DFT results

Crystal, Symmetry, Case, experiment, Functional, Remark, Result
RuCo4Cu, C2/m, uniaxially strained by +2.4% along [100], -, PBE, -, mean atomic volume 11.7 Å³ per atom
CaZrC4, P-1, "+3.6% biaxial strain in (001), no Poisson relaxation", -, LDA, -, N(EF) 0.290 states/eV per atom
Fe2Ni, Fm-3m, -, -, MACE-MPA-0 (machine-learned potential), without LO-TO splitting, highest phonon wavenumber at q = 0 (without LO–TO splitting) 229 cm⁻¹
SnGeSi, Imm2, -, -, LAK, -, mean atomic volume 26.8 Å³ per atom
vacancy-ordered double perovskite cesium hexabromoplatinate, -, -, -, r2SCAN, without LO-TO splitting, highest phonon wavenumber at q = 0 (without LO–TO splitting) 225 cm⁻¹
TaNb2N3, R32, -, -, r2SCAN, -, mean atomic volume 10.8 Å³ per atom
Pb4Mg2Se4TeS, Amm2, -, -, PBEsol, -, mean atomic volume 26.7 Å³ per atom
ordered ReS1.5Se0.5, P3m1, -, -, LDA, -, N(EF) 0.848 states/eV per atom
EuMn2CoGa2, P6/mmm, -, -, PBE+U, -, a-axis lattice constant 9.339 Å; unit-cell edge length c 4.079 Å
AlRuO3, Pm-3m, -, -, r2SCAN, not the ground state; doubtful, net magnetic moment μ 1.00 Bohr magnetons per atom
KMoS2, P-1, -, -, PBEsol, -, longest S–X distance (X = first-shell neighbor) 2.599 Å
monoclinic tantalum ditelluride, C2/m, -1% equibiaxial strain in (001), unstrained TaTe2 (C2/m): volume = 26.32 Å³/atom (diffraction), r2SCAN+D3(BJ), -, mean atomic volume 26.1 Å³ per atom
Mn2SeO6, P42/mnm, -, -, PBE+U, -, largest on-site spin moment 3.920 μB
ordered RuGe0.75Si0.25, R3, -, -, PET-MAD-S 1.6+D3(BJ) (machine-learned potential), -, mean atomic volume 13.8 Å³ per atom
anatase TiO2, I41/amd, -, -, Buckingham (force field), -, energy per atom referenced to the P42/nmc structure -64.52 meV per atom
Ta2TiVC4, P2/m, -1% biaxial strain in the (010) plane, -, PBEsol, -, average DOS within approximately ±0.2 eV of the Fermi level 0.399 states/eV per atom; strain energy per atom 4.696 meV per atom; mean biaxial stress (tension positive) -6.927 GPa
HfMo3N4, C2/m, -, -, MACE-MPA-0 (machine-learned potential), -, lowest ω_opt(Γ) (< 0 if imaginary) 103.7 cm⁻¹
In2AlP2Sb, I-4m2, +0.75% equibiaxial strain in (001), -, LDA, -, lowest ω_opt(Γ) (< 0 if imaginary) 44.46 cm⁻¹
TaFe2, Fd-3m, -, -, revPBE, -, average DOS within approximately ±0.2 eV of the Fermi level 1.156 states/eV per atom; degree of spin polarisation around EF -38.11 %; largest on-site spin moment 1.621 μB
SbNbO4, Cmmm, at 8 GPa, -, PET-OMat-S (machine-learned potential), without LO-TO splitting, highest phonon wavenumber at q = 0 (without LO–TO splitting) 623 cm⁻¹
Cr5P4I4, P3m1, +2% equibiaxial strain in (0001), -, SevenNet-l3i5 (machine-learned potential), -, mean atomic volume 24.6 Å³ per atom
cubic strontium stannate, -, -, -, PBEsol, -, arithmetic mean of the Voigt and Reuss shear moduli 93.98 GPa; Hill-averaged Young's modulus 235.0 GPa; elastic stiffness constant C11 306.8 GPa; elastic stiffness constant C12 81.84 GPa; elastic stiffness constant C44 83.34 GPa
Au3Cu5O4, C2, -, -, r2SCAN, -, enthalpy of formation -0.33 eV/atom
W3Re, Immm, uniaxially strained by +1.5% along [001], -, EAM (force field), -, strain energy per atom 4.455 meV per atom; uniaxial stress (tension positive) 6.334 GPa
MnPtCo6, P4/mmm, -, -, PBEsol, not the ground state, a-axis lattice constant 5.028 Å; unit-cell edge length c 3.526 Å; volumetric mass density 11.24 g/cm^3; nearest-neighbor distance averaged over all atoms 2.470 Å; d_min(Mn–first shell) 2.468 Å; longest Mn–X distance (X = first-shell neighbor) 2.514 Å
BaSrCa2Sn2, Pmn21, -, -, PBEsol, -, a-axis lattice constant 5.190 Å; cell length b 8.525 Å; unit-cell edge length c 9.550 Å; volumetric mass density 4.264 g/cm^3; nearest-neighbor distance averaged over all atoms 3.296 Å; d_min(Sn–first shell) 3.186 Å
TlO4Cl, F-43m, +1.5% equibiaxial strain in (110), -, r2SCAN, doubtful, electron effective mass m* 0.81 mₑ
sodium, Im-3m, -, "shear modulus = 2.1 GPa (Voigt-Reuss-Hill average of measured elastic constants), Young's modulus = 6.79 GPa (bcc), C11 = 7 GPa (single crystal, 300 K), C12 = 6.1 GPa (single crystal, 300 K)", PBE, -, average DOS within approximately ±0.2 eV of the Fermi level 0.457 states/eV per atom; average Fermi velocity 10.87 10⁵ m/s; arithmetic mean of the Voigt and Reuss shear moduli 2.73 GPa; Hill-averaged Young's modulus 7.32 GPa; elastic stiffness constant C11 8.60 GPa; elastic stiffness constant C12 7.26 GPa
Mg2CuGe, F-43m, -, -, r2SCAN, -, mean atomic volume 16.9 Å³ per atom
MnFePd3Ni3, Amm2, -, -, PBE, -, enthalpy of formation -0.11 eV/atom
CrFeCoZn, F-43m, -, -, LDA, "doubtful: the cells may be in different spin or electronic states, so their differences needn't come from the stated change", largest on-site spin moment 1.988 μB
InCo, Pm-3m, -, -, LDA, -, average DOS within approximately ±0.2 eV of the Fermi level 0.777 states/eV per atom; average Fermi velocity 2.928 10⁵ m/s; degree of spin polarisation around EF 23.15 %; largest on-site spin moment 0.224 μB